DFT results

CSi3 in R3m, rhombohedral, (11-20) face, 9.9 Å thick film by DFT-PBE -> work function 4.72 eV
2H-ScCuO2 in P63/mmc, (11-20) surface, 8.1 Å film by DFT-PBE -> ionization energy 4.25 eV
HfZr5Au2Ag in Fmm2, orthorhombic, (1 0 0) face, 4.6 Å thick film by DFT-PBEsol -> calculated band gap 0.00 eV
beta-PbO in Pbcm, sheet, 3 layers by DFT (LDA) -> calculated smallest direct gap 2.449 eV; vs measured: bulk PbO (P4/nmm): smallest direct gap 2.84 eV (300 K, optical absorption)
scheelite lanthanum niobate by LAK -> calculated widest gap near the Fermi level 4.697 eV, calculated gap between filled and empty levels 4.697 eV; vs measured: LaNbO4 (monoclinic fergusonite, C2/c): band gap 4.35 eV (powder, UV-vis diffuse reflectance)
Mo2ReS5Se in Cm, monoclinic, freestanding sheet, 1 ML by PBE+D3(BJ) -> density of states within about 0.2 eV of the Fermi level 0.491 states/eV per atom
CoZnOS in P3m1 by DFT-PBEsol -> volume 14.5 Å³/atom
CoNiSi4 in P4/mmm, tetragonal, (1 0 1) face, 12.3 Å thick film by DFT-PBEsol -> work function 4.94 eV
BC8 germanium by SevenNet-0 (machine-learned potential) -> volume 21.9 Å³/atom; vs measured: Ge (Fd-3m): volume 22.64 Å³/atom (298 K, diffraction)
Ni2PAs in P-6m2, hexagonal by DFT-PBEsol -> formation energy -0.39 eV/atom
CdAs2O6 (cadmium metaarsenate) in P-31m, trigonal by DFT-PBEsol -> lattice constant a 4.880 Å, lattice constant c 4.889 Å, density 5.899 g/cm³, mean distance to the nearest neighbour 1.902 Å, shortest distance between two atoms 1.851 Å; vs measured: a = 4.83, c = 4.87 Å (PbSb2O6 type)
IrO2 in P42/mnm by MS2 -> density of states within about 0.4 eV of the Fermi level 0.464 states/eV per atom
cuprostibite (dicopper antimonide), germanium at the antimony position (Ge_Sb), 1 of 8 replaced by DFT (LDA) -> density of states within about 0.4 eV of the Fermi level 0.300 states/eV per atom
rock-salt lead telluride by DFT-PBE -> calculated band gap 0.83 eV; vs measured: band gap 0.31 eV (cubic, 298 K)
NbW3Se8 in Pmm2, orthorhombic by r2SCAN+D3(BJ) -> density of states within about 0.4 eV of the Fermi level 0.240 states/eV per atom
cubic boron arsenide, (1 1 0) face, 15.2 Å thick film by HSE03 -> calculated band gap 0.83 eV; vs measured: BAs (cubic, F-43m): band gap 2.1 eV (single crystal, (110) face, approximate, interior of cleaved surface, p-type, possible tip-induced band bending, scanning tunnelling spectroscopy)